Calculated properties

Compound	Space group	Case	experimental value	Theory	Remark	Result
B2 VRu	No. 221	-	volume = 13.50 Å³/atom (diffraction)	LAK	-	V/N 13.8 A^3/atom
monoclinic AgP2	No. 14	-	formation enthalpy = -46.05 kJ/mol	PET-MAD-S 1.6 (machine-learned potential)	-	ΔHf -0.04 eV per atom
triclinic Ba2Ca2GaSn	No. 2	-	-	PBEsol	-	theoretical band-gap energy 0.00 eV
rhombohedral Ge3C	No. 166	-	-	PBEsol	-	single-crystal elastic constant C33 231.0 GPa; single-crystal elastic constant C44 46.90 GPa; polycrystalline Poisson's ratio ν (Hill average) 0.246; longitudinal sound velocity vl (polycrystalline) 5.197 km/s; vt (polycrystal) 3.017 km/s; Debye temperature derived from elastic moduli 384.6 K
Ge2As2Te5	P-3m1	-	-	HSE06	-	theoretical minimum direct band gap 0.638 eV
orthorhombic InSbS3	No. 36	uniaxially strained by -2.4% along [010]	-	rVV10	-	wavenumber of the lowest-lying optical phonon at the Brillouin zone centre (negative if imaginary) 21.34 cm^-1
SrCaZnAs2	Cmc21	-0.8% biaxial strain in the (100) plane	-	PBEsol	without LO-TO splitting	highest Γ-point phonon frequency 261 cm^-1
RbBaSbCl6	P312	-	-	HSE06	-	ΔHf -1.78 eV per atom
trigonal Sc2MnCo2Sn	No. 164	-	-	v2-sregTM	-	DOS within ~0.2 eV of EF 0.416 states/eV per atom; spin polarization near the Fermi level 28.74 %; largest atomic spin magnetic moment 3.263 μ_B
tetragonal Sc2BiO2	No. 139	-	-	SevenNet-0 (machine-learned potential)	-	single-crystal elastic constant C44 12.47 GPa; polycrystalline Poisson's ratio ν (Hill average) 0.347; longitudinal sound velocity vl (polycrystalline) 3.918 km/s; vt (polycrystal) 1.897 km/s; Debye temperature derived from elastic moduli 242.4 K
cubic Ti2TaGe	No. 225	in the unit cell of Ti2TaSn	-	r2SCAN	-	DOS within ~0.2 eV of EF 0.769 states/eV per atom; average Fermi velocity 3.243 10⁵ m/s; unscreened plasma energy averaged over polarisation directions 3.629 eV; product of resistivity and electron mean free path, averaged over directions 12.65 10⁻¹⁶ Ω m²
monoclinic BaNbP2O8	No. 12	-	-	SevenNet-0 (machine-learned potential)	-	V/N 15.1 A^3/atom
tetragonal HfTe	No. 109	-	-	r2SCAN	-	V/N 23.5 A^3/atom
monoclinic ordered Cd0.75Zn0.25O	No. 6	-	-	r2SCAN	-	ΔHf -1.27 eV per atom
Zr4RhGa	I422	-	-	vdW-DF-C09	-	theoretical band-gap energy 0.00 eV
rhombohedral Ba2In3Ge	No. 166	-	-	HSE06	without LO-TO splitting	highest Γ-point phonon frequency 154 cm^-1
monoclinic Li2YInSeS3	No. 6	-	-	r2SCAN	-	CBM effective mass 0.42 m0
rhombohedral ordered Cd0.75Zn0.25S0.75Se0.25	No. 160	-	-	PBEsol	-	single-crystal elastic constant C13 44.03 GPa; single-crystal elastic constant C33 101.6 GPa; single-crystal elastic constant C44 17.31 GPa; polycrystalline Poisson's ratio ν (Hill average) 0.356; longitudinal sound velocity vl (polycrystalline) 4.222 km/s; vt (polycrystal) 1.997 km/s
SrSnS2	R-3m	-	-	HSE06	without LO-TO splitting	highest Γ-point phonon frequency 244 cm^-1
tetragonal LuTi2TaO8	No. 119	-	-	PET-OMat-S+D3(BJ) (machine-learned potential)	-	VRH shear modulus G 53.18 GPa; Young's modulus E in the Hill approximation 146.3 GPa; single-crystal elastic constant C11 332.8 GPa; single-crystal elastic constant C12 106.4 GPa; single-crystal elastic constant C13 128.3 GPa; single-crystal elastic constant C33 382.9 GPa
rhombohedral CaBi2HfO6	No. 146	-1.2% equibiaxial strain in (0001)	-	HSE06	-	V/N 15.0 A^3/atom
rhombohedral Ti2SiN	No. 166	-	-	HSE06	-	theoretical band-gap energy 0.00 eV
monoclinic K2HfF4Cl2	No. 12	-	-	HSE06	doubtful	directional harmonic mean hole mass ⟨1/mh*⟩⁻¹ 4.911 m0
tetragonal YZnSn2	No. 129	+1% equibiaxial strain in (001)	-	r²SCAN+SOC	-	DOS within ~0.2 eV of EF 0.371 states/eV per atom; E_strained − E_unstrained 1.735 meV per atom; average in-plane normal stress (+ tensile, − compressive) 1.219 GPa
trigonal ZnNbF6	No. 149	-	-	MACE-MPA-0 (machine-learned potential)	-	V/N 14.2 A^3/atom
tetragonal GdAsO4	No. 141	-	-	PBE0	-	theoretical band-gap energy 6.83 eV
CaCdH2O2F2	Pm	-	-	LC-ωPBE	-	theoretical minimum direct band gap 10.71 eV
CaAl4O7	C2/c	-	-	r²SCAN+D4	-	theoretical band-gap energy 4.82 eV
CuAsSe	Pnma	-	CuAsSe (Pbcn): volume = 21.29 Å³/atom (diffraction)	LDA	-	V/N 20.9 A^3/atom
orthorhombic Hf2TaSn	No. 40	-	-	PBEsol	-	V/N 20.0 A^3/atom
CaPtMnSi2	I-4m2	-	-	optPBE-vdW	-	magnetic moment per atom 0.33 μB/atom
trigonal SrCuO6I	No. 149	uniaxially strained by +0.75% along [1-100]	-	HISS	-	theoretical band-gap energy 3.45 eV